Calculated properties

Cu₂PtAl₃ [#65] by hybrid DFT (HSE06) → DOS within ~0.2 eV of E_F 0.211 states/eV per atom
HfSn3O8 [P-4m2], -1% uniaxial strain along [001] by hybrid DFT (HSE06) → computed lowest direct band-gap energy E_dir 4.270 eV
BaAg₂S₂ [#164] by PET-OMAD-S (machine-learned potential) → polycrystalline shear modulus in the Voigt-Reuss-Hill approximation 18.40 GPa, VRH Young's modulus 50.03 GPa, elastic tensor component C11 93.69 GPa, elastic tensor component C12 41.06 GPa, elastic tensor component C13 41.03 GPa, elastic tensor component C33 100.3 GPa
Sr₂OsH₆ [#225] by PET-OMat-S+D3(BJ) (machine-learned potential) → E_form -0.63 eV atom⁻¹
tellurium dioxide [#43], at 5 GPa by DFT (r2SCAN) (remark: without LO-TO splitting) → ω_max(Γ) 758 1/cm; vs observed: TeO2 (alpha-TeO2 tetragonal, P41212) at ambient pressure: highest zone-centre phonon = 784 cm⁻¹ (single crystal, polarized Raman)
aluminum monotelluride [#166] by DD-r²SCANH → computed electronic band gap 1.82 eV
RbHS [Cmcm], +1% biaxial strain in the (001) plane by r²SCAN+D3(BJ) → computed lowest direct band-gap energy E_dir 3.638 eV
ordered Zr₀.₂₅Ti₀.₇₅S₂ [#166] by OFR2 (remark: doubtful: the gap is so narrow that the bands may be inverted) → directionally averaged hole effective mass (harmonic mean) 0.261 m₀
WC-type molybdenum mononitride [#187], +2.25% shear strain between [1-100] and [11-20] by MS2 → DOS within ~0.2 eV of E_F 0.548 states/eV per atom, average band velocity magnitude at E_F 6.347 10⁵ m/s
Y2MoAl3 [R-3m], on the lattice of Sc2MoAl3 by HSEsol+SOC → DOS within ~0.2 eV of E_F 0.501 states/eV per atom
MgMn₅SSe₅ [#8] by hybrid DFT (HSE06) (remark: not the ground state) → E_form -1.08 eV atom⁻¹
LiFeSeS [#24] by hybrid DFT (HSE06) (remark: not the ground state; doubtful) → computed electronic band gap 0.00 eV
PbSnS2 [R-3m] by TM → atomic volume 25.0 A^3/atom
NaLi₂SbBr₆ [#148] by DFT-PBEsol → directionally averaged hole effective mass (harmonic mean) 2.381 m₀, polycrystalline shear modulus in the Voigt-Reuss-Hill approximation 8.01 GPa, VRH Young's modulus 20.15 GPa, elastic tensor component C11 34.42 GPa, elastic tensor component C12 11.07 GPa
AgNi₄Sn [#216] by TM → DOS within ~0.2 eV of E_F 1.051 states/eV per atom
Y₂CuZnAs₂O₂ [#115] by DFT (r2SCAN) → a-axis length 3.864 Å, cell parameter along the c axis 9.002 Å, mass per unit volume 6.038 g/cc, mean nearest-neighbour (NN) spacing 2.364 Å, shortest As–X distance (X in the first shell) 2.499 Å, longest center-to-vertex distance in the As coordination polyhedron 2.499 Å
ZrAuAg4 [P6/mmm], on the lattice of ZrAuZn4 by DFT (r2SCAN) → DOS within ~0.2 eV of E_F 0.466 states/eV per atom
Ti₄BN₃ [#166] by PET-OMAD-S (machine-learned potential) → compression modulus 237 GPa
silicon carbide [#44] by GFN1-xTB (tight binding) → atomic volume 12.1 A^3/atom; vs observed: SiC (24-layer polytype, R3m): volume = 10.37 Å³/atom (diffraction)
CoAuCu [#156], +3% biaxial strain in the (11-20) plane by EAM (force field) → atomic volume 14.0 A^3/atom
zinc-blende Si₀.₅Ge₀.₅ [#216], +0.5% biaxial strain in the (111) plane by DFT (r2SCAN) → a-axis length 5.559 Å, mass per unit volume 3.894 g/cc, mean nearest-neighbour (NN) spacing 2.401 Å, shortest Ge–X distance (X in the first shell) 2.401 Å, longest center-to-vertex distance in the Ge coordination polyhedron 2.409 Å, lattice strain Δd/d_0 of the (111) planes -0.170 %
NaSr₂AsO [#123] by DFT (r2SCAN) → atomic volume 22.8 A^3/atom
RaSrF₂ [#166] by PET-MAD-S 1.6 (machine-learned potential) → E_form -3.09 eV atom⁻¹
Sr2SnO4 [P21/m] by DFT-PBEsol → lowest ω_opt(Γ) (< 0 if imaginary) -69.98 1/cm, direction-averaged optical dielectric constant 3.490, mean long-wavelength refractive index 1.868